Calculated properties

Compound, Symmetry, System, experiment, Functional, Remark, Result
Mg2SnSiO6, Cm, -, -, PBEsol, -, Hill shear modulus 45.28 GPa; isotropic Young's modulus in the Voigt–Reuss–Hill (VRH) scheme 117.3 GPa; polycrystalline Poisson's ratio ν (Hill average) 0.296; polycrystalline longitudinal sound velocity 6.127 km s⁻¹; transverse acoustic velocity v_T in polycrystalline form 3.300 km s⁻¹
ZrHfS4, "P-4m2, No. 115", -, -, PBEsol, -, volume per atom 19.9 Å^3/atom
Ti4ZrN5, "R-3m, No. 166", -, -, PBE, doubtful: it includes the strain energy of another functional's geometry, formation energy from the elements -1.92 eV per atom
In2GaAlSb4, "P-4m2, No. 115", +1.2% equibiaxial strain in (001), -, PBEsol, -, calculated energy gap 0.00 eV
In2GaP3, "I-4m2, No. 119", -, -, LDA, -, Hill shear modulus 38.83 GPa; isotropic Young's modulus in the Voigt–Reuss–Hill (VRH) scheme 99.59 GPa; C11 135.4 GPa; C12 33.00 GPa; C13 59.17 GPa
InGaSe2, -, sheet, -, PET-MAD-S 1.6+D3(BJ) (machine-learned potential), without LO-TO splitting, highest optical phonon frequency at Γ 271 cm-1
CdZn3S3Se, "R3m, No. 160", uniaxial strain ε = -1% along [0001], -, HSE06@PBE, -, calculated lowest direct band-gap energy E_dir 2.539 eV
SrHg2PAs, "P4mm, No. 99", -, -, r²SCAN, doubtful, N(E) within ~0.2 eV of E_F 0.073 states/eV per atom
hexagonal silver oxide, -, +4.5% biaxial (0001) strain at constant perpendicular cell length, "unstrained Ag2O (Pn-3m): highest zone-centre phonon = 540 cm⁻¹ (powder, 300 K, far-infrared absorption)", r²SCAN, without LO-TO splitting, highest optical phonon frequency at Γ 264 cm-1
Ga3AlN4, "P-43m, No. 215", +1% equibiaxial strain in (001), -, PBEsol, -, energy relative to the unstrained structure 1.707 meV/atom; average in-plane stress (tensile positive) 2.517 GPa
zinc-blende GaN, F-43m, -, "band gap = 3.27 eV (zinc-blende, approximate value)", HSE06, -, calculated lowest direct band-gap energy E_dir 2.771 eV
MgZn2S3, "Pmn2_1, No. 31", -, -, LDA, -, formation energy from the elements -1.09 eV per atom
GaInPSb, Pmm2, -, -, PBE0, "doubtful: the step to a band edge, which was taken from another method's bands, may not hold here", calculated energy gap 0.00 eV
InAlO3, "P6_3/mmc, No. 194", +0.75% equibiaxial strain in (0001), -, r²SCAN, -, electron effective mass 0.29 mₑ
hexagonal zinc telluride, "P6_3mc, No. 186", -, volume = 27.59 Å³/atom (diffraction), PBEsol, -, volume per atom 27.8 Å^3/atom
NbSiC2, "P3m1, No. 156", +1.6% equibiaxial strain in (0001), -, LDA, -, calculated energy gap 0.00 eV